Computed values

We ran HSE06 on the BaMnAs2O8 (100) surface [C2/m] (t_film = 8.1 Å) (remark: not the ground state) and found that its largest spin moment on one atom is 2.599 μB.

When Ta2NbAg6 [R-3m] is calculated with r2SCAN, the volume is 17 Å³/atom.

When the (10-10) surface of SrTe [P63/mmc] (4.0 Å film) is calculated with GW (G0W0 from r²SCAN), the computed band gap is 4.0 eV. Experiment gives bulk SrTe (Fm-3m) a smallest direct gap of 3.6 eV (optical spectroscopy).

We ran r2SCAN on Nb substituting for Ge in A15 Mo3Ge [Pm-3n] (12.5% Nb) and found that its density of states within about 0.4 eV of the Fermi level is 0.535 states/eV per atom.

When the HfTi2O (100) surface [Cmmm] (t_film = 6.9 Å) is calculated with PBEsol, the density of states within about 0.2 eV of the Fermi level is 1.156 states/eV per atom.

We ran HSE06 on Cl incorporated on the O sublattice (Cl_O) (4-fold site) in BaCaRu2O8 [P-1] (substitution level 1/24) and found that its computed widest gap near the Fermi level is 2.070 eV, its computed gap between filled and empty levels is 2.070 eV, its net spin moment of the cell is 11 μB and its largest spin moment on one atom is 0.945 μB.

When a neutral Hf-on-Cu antisite in HfRh2Cu [P4/mmm] (32-atom cell) is calculated with r2SCAN, the density of states within about 0.4 eV of the Fermi level is 0.466 states/eV per atom.

We ran PET-MAD-S 1.6 (machine-learned potential) on Pb2CdSTe2 [P-3m1] and found that its lowest optical phonon at the zone centre (negative if imaginary) is 39.42 cm⁻¹.

We ran r²SCAN+D3(BJ)-ATM on Lu incorporated on the Ca sublattice (Lu_Ca) in CaWO4 [C2/c] (substitution level 1/4) and found that its computed widest gap near the Fermi level is 3.772 eV and its computed gap between filled and empty levels is 0.000 eV.

We ran SevenNet-l3i5 (machine-learned potential) on a neutral Pt vacancy (site 2 of 6) in Pt3Ag2 [P1] (30-atom cell, Pt-rich) and found that its formation energy is 1.0 eV.

When the (100) surface of YPt3P [I4mm] (4.0 Å film) is calculated with MS1 (remark: doubtful: it includes the strain energy of another functional's geometry), the surface energy is 1.5 J/m2.

When the Cu4As (100) surface [I4/m] (t_film = 8.7 Å) is calculated with r2SCAN (remark: doubtful: it includes the strain energy of another functional's geometry), the surface energy is 1.1 J/m2.

When a neutral C interstitial (C_i) in La4Pt [I4/m] (25-atom simulation cell) is calculated with MS0, the density of states within about 0.4 eV of the Fermi level is 1.166 states/eV per atom.

When MgAg5Ga6 [C2/m] is calculated with HSE06, the density of states within about 0.4 eV of the Fermi level is 0.290 states/eV per atom.

We ran PET-OMat-S (machine-learned potential) on the (0001) surface of TaW2Mo2 [R-3m] (13.7 Å film) and found that its surface energy is 3.0 J/m2.

We ran HISS on the (001) surface of Ta2Cr [I4/mmm] (9.7 Å film) and found that its work function is 4.3 eV.